Q: What does r²SCAN give for brannerite UTi2O6?
A: The energy of formation is -3.46 eV per atom.
In the lab, it shows a formation enthalpy of -2978 kJ/mol (for the composition U₀.₉₇Ti₂.₀₃O₆, at 298 K, by oxide melt solution calorimetry).

Task: estimate the r²SCAN+rVV10 result for O4 Tl4 Zr1 (space group P4_2/m, #84).
Answer: volume 20.1 Å³ per atom

Task: estimate the HSE result for defect chalcopyrite CdGa2Te4 (space group I-4, #82).
Answer: calculated least direct gap 1.86 eV

Q: What does r²SCAN+U+rVV10 give for V2SCl3 (space group C2/c)?
A: The energy of formation is -1.33 eV per atom.

Q: What does r²SCAN, on the structure from r²SCAN, of the electrons alone give for Hf2 Mg3 Nb2 S8 (space group Cm, #8)?
A: The refractive index in r2SCAN is 3.503 and the birefringence in r2SCAN is 1.111.

Task: estimate the r²SCAN+rVV10 result for I2 Mn1 Ni1 (space group P-4m2, #115).
Answer: calculated band gap 0.65 eV

Q: What does r²SCAN+U give for LiMnCrO3 (space group C2)?
A: The net moment is 0.50 μB per atom.

Task: estimate the r²SCAN+U result for Co2 O6 Sr3 (space group Imm2, #44).
Answer: net moment 0.00 μB per atom
As measured, Co2 O6 Sr3 (R-3c) has a saturation moment per atom of 0.4091 μB (powder, in a saturating field, SQUID magnetometry).

Q: What does r²SCAN+rVV10 give for Ac2 K2 S5 Zn1 (space group P3m1, #156)?
A: The density is 4.41 g/cm³, the energy above competing phases is 91 meV/atom and the cohesive energy is 4.52 eV/atom.

Task: estimate the r²SCAN+U result for Al1 Co2 O4 (space group Imma, #74).
Answer: volume 9.5 Å³ per atom

Q: What does r²SCAN give for B1 Na1 O4 Si1 (space group I-4, #82)?
A: The calculated least direct gap is 6.68 eV.

Task: estimate the GGA-PBEsol result for Ga1 Li1 Mo2 O8 (space group P-1, #2).
Answer: net moment 0.00 μB per atom

Task: estimate the r²SCAN result for Cu2 Li4 S3 (space group P-1, #2).
Answer: net moment 0.00 μB per atom

Q: What does HSEsol give for Ag1 K1 Te1 (space group P6_3/mmc, #194)?
A: The volume is 31.0 Å³ per atom.

Task: estimate the r²SCAN+U+rVV10 result for α-CrF4 (space group P42/mnm).
Answer: largest atomic moment 1.55 μB, magnetisation 0.00 T and lead of parallel spins over the best other order -13 meV per magnetic atom

Q: What does HSE give for Al1 Eu1 F6 Li1 (space group F-43m, #216)?
A: The band gap by HSE06 is 4.53 eV.